DFT results

GW (G0W0@PBE) gives hexagonal BaCl2 ([0001] axis strained uniaxially by -3%) a calculated band-gap energy of 6.54 eV.
Experiment gives Al3GaO6 (alloy, R-3c) a band gap of 7.88 eV (film, XPS energy-loss onset). PBE0@PBE gives rhombohedral Al3GaO6 (R32) a calculated band-gap energy of 7.39 eV.
DFT-PBEsol gives monoclinic Al2InSb3 (Cm) a harmonic mean of the directional hole effective masses of 0.139 m0.
PBE+U predicts that orthorhombic Cr2FeO5 (Amm2) has a maximum spin magnetic moment on a single atom of 4.320 Bohr magnetons.